Cu$_2$V$_7$S$_{12}$ (#2) by DFT-r2SCAN => μ$_{0M}$ 0.44 T, spin polarization ratio at the Fermi level 100 %
NaIn₂TiI₆ (No. 1) by r²SCAN+U+rVV10 => μ$_{0M}$ 0.031 T
NiRh$_5$Pt$_6$ (#71) by DFT-r2SCAN => μ$_{0M}$ 0.42 T, spin polarization ratio at the Fermi level 1 %
CsPu$_2$Cl$_6$ (#12) by r²SCAN+U => μ$_{0M}$ 0.36 T
FeNi$_4$Zn (#12) by DFT-r2SCAN => μ$_{0M}$ 0.86 T, spin polarization ratio at the Fermi level -61 %
quaternary Heusler MnCoNiGa by DFT-r2SCAN => μ$_{0M}$ 1.25 T, spin polarization ratio at the Fermi level 66 % [measured: saturation moment per atom 1.117 μB (5 K, SQUID magnetometry)]
CaYRu$_4$ (#216) by DFT-r2SCAN => μ$_{0M}$ 0.36 T, spin polarization ratio at the Fermi level -10 %
C$_{12}$H$_{16}$N$_3$O$_2$ (#15) by r²SCAN+rVV10 => μ$_{0M}$ 0.042 T